Simulation summary

* monoclinic ordered Si0.5Ge0.125Sn0.375 [Cm]: HSE theoretical minimum direct band gap 0.618 eV
* monoclinic LiGeTaO5 [C2/c], uniaxial [010] strain of +1.2%: GGA-PBEsol lattice parameter a 7.583 Å, b 8.219 Å, c lattice constant 7.486 Å, mass density 5.566 g/cm3, mean nearest-neighbour distance 1.833 Å, shortest O nearest-neighbour distance 1.756 Å [experiment: LiGeTaO5 (C2/c): a = 7.589, b = 8.13, c = 7.509 Å (diffraction structure determination, on the paper's own axes)]
* orthorhombic Nb3Ru6Co2Ni [Pmm2], pressure: 4 GPa: PET-OMat-S (machine-learned potential) average volume per atom 13.8 Å3/atom
* W3S4Se2, freestanding sheet, +3% equibiaxial in-plane strain: GFN1-xTB (tight binding) theoretical band gap E_g 1.48 eV